## zinc-blende boron monophosphide
PBEsol results
remark: without LO-TO splitting
highest zone-center phonon frequency: 812 cm⁻¹
lab value: highest zone-centre phonon 794 cm⁻¹ (zinc blende, 300 K, Raman scattering)

## SiC$_3$O$_8$ [C2]
N12 results
remark: doubtful: it includes the strain energy of another functional's geometry
energy of mixing from SiO2 and CO2 in the P1 structure: 29.75 meV/atom

## cubic cesium calcium tribromide, +1% uniaxial strain along [001]
PBE0 results
calculated smallest direct gap: 6.667 eV

## Ba$_2$CaGeTe$_4$ [P2/m], on the lattice of Ba2CaSnTe4
HSE06 results
calculated smallest direct gap: 2.410 eV

## W$_2$TiSiC$_4$ [P3m1], -1% biaxial strain in the (0001) plane
r²SCAN+rVV10 results
calculated band gap: 0.00 eV

## Ta4NbCN4 [P3m1]
MACE-MPA-0 (machine-learned potential) results
volume: 11.0 Å³ per atom

## Ag$_2$CuAl$_9$ [P$\bar{3}$m1]
EAM (force field) results
shear modulus (Hill average): 32.56 GPa
Young's modulus (Hill average): 88.26 GPa
elastic constant C11: 148.9 GPa
elastic constant C12: 80.36 GPa
elastic constant C13: 75.60 GPa
elastic constant C33: 152.9 GPa

## MnAg3S4 [I-42m]
PBEsol results
volume: 20.6 Å³ per atom

## Hf$_2$In$_2$N [R$\bar{3}$m]
PBEsol results
resistivity at 300 K: 20.7 μΩ cm

## Li3Sb [Fm-3m]
WC results
calculated band gap: 0.74 eV
lab value: band gap 1.25 eV (β)

## MgSc2Se2Te2 [P1], on the lattice of MgGa2Se2Te2
PBEsol results
remark: without LO-TO splitting
highest zone-center phonon frequency: 310 cm⁻¹

## Ga$_2$AlBN$_4$ [P$\bar{4}$2m], -0.75% biaxial strain in the (001) plane
PET-OMAD-S (machine-learned potential) results
energy relative to the unstrained cell: 1.201 meV/atom
mean in-plane stress, positive in tension: -2.675 GPa

## InGaAlN$_3$ [P3m1], at 5 GPa
PBEsol results
volume: 12.0 Å³ per atom

## mercury(II) telluride [P3$_2$21], +2.4% shear strain between [11-20] and [0001]
PBEsol results
calculated smallest direct gap: 0.541 eV
lab value: unstrained HgTe (zincblende, F-43m): band gap 0.0 eV (298 K, zero-gap, direct)

## Ti$_4$Si$_2$CN [P$\bar{3}$m1]
LDA results
remark: doubtful: it includes the strain energy of another functional's geometry
formation energy: -1.27 eV per atom

## MgLaZn$_2$Cd [I$\bar{4}$m2], on the lattice of MgLaZn2In
r2SCAN results
density of states within about 0.2 eV of the Fermi level: 0.785 states/eV per atom
Drude plasma energy (mean over directions): 4.867 eV
Drude plasma energy (in the basal plane): 5.008 eV
Drude plasma energy (along c): 4.573 eV
resistivity times mean free path, ρλ (mean over directions): 11.23 10⁻¹⁶ Ω m²
resistivity times mean free path, ρλ (in the basal plane): 10.26 10⁻¹⁶ Ω m²

## NaICl$_2$ [C2/c]
WC results
volume: 30.2 Å³ per atom

## CsBe4P3 [P4/mmm]
AK13 results
calculated smallest direct gap: 1.351 eV

## layered perovskite Sr$_2$VO$_4$
r2SCAN results
lowest optical phonon at the zone centre (negative if imaginary): 126.6 cm⁻¹

## HfZrGe2As2 [P4mm]
PBEsol results
elastic constant C33: 238.6 GPa
elastic constant C44: 55.79 GPa
Poisson's ratio (Hill average): 0.239
longitudinal speed of sound in a polycrystal: 5.144 km/s
transverse speed of sound in a polycrystal: 3.011 km/s
elastic Debye temperature: 377.9 K

## MgZnO2 [P4/mmm], at 5 GPa
HSE06 results
calculated smallest direct gap: 4.799 eV
lab value: MgZnO2 (alloy, P63mc): band gap 4.5 eV (film)

## Al$_6$P$_5$As [P$\bar{4}$m2], -0.8% uniaxial strain along [001]
SOGGA11 results
energy relative to the unstrained cell: 0.296 meV/atom
uniaxial stress, positive in tension: -0.540 GPa

## CoW [Pm$\bar{3}$m]
PBEsol results
remark: not the ground state
density of states within about 0.2 eV of the Fermi level: 1.816 states/eV per atom
spin polarisation near the Fermi level: -38.57 %
largest spin moment on one atom: 1.278 μB

## BaSrCrTaO$_6$ [F$\bar{4}$3m], at 4 GPa
r2SCAN results
remark: not the ground state
largest spin moment on one atom: 2.499 μB

## Na4RaP2 [R-3m]
PBEsol results
bulk modulus: 30 GPa

## Ag$_2$AuAsSe$_4$ [I$\bar{4}$]
SevenNet-0 (machine-learned potential) results
formation energy: -0.09 eV per atom

## ZnIn$_2$SiO$_6$ [R3]
PBEsol results
calculated smallest direct gap: 2.029 eV

## Sc$_2$Zn [I4/mmm], on the lattice of Hf2Zn
HSE06 results
calculated band gap: 0.00 eV

## LaAgO [P4/nmm]
LDA results
bulk modulus: 74 GPa

## 6H-carborundum [P6$_3$mc], -0.5% biaxial strain in the (10-10) plane
PBEsol results
remark: without LO-TO splitting
highest zone-center phonon frequency: 943 cm⁻¹
lab value: unstrained SiC (3-layer polytype, F-43m): highest zone-centre phonon 795 cm⁻¹ (Raman)

## Mg$_2$Pd$_2$Al [Immm]
HSE06 results
lowest optical phonon at the zone centre (negative if imaginary): 74.02 cm⁻¹

## ilmenite sodium metaniobate
AM05 results
mean electronic relative permittivity: 3.974
long-wavelength refractive index (mean over directions): 1.993
birefringence (extraordinary less ordinary index): -0.426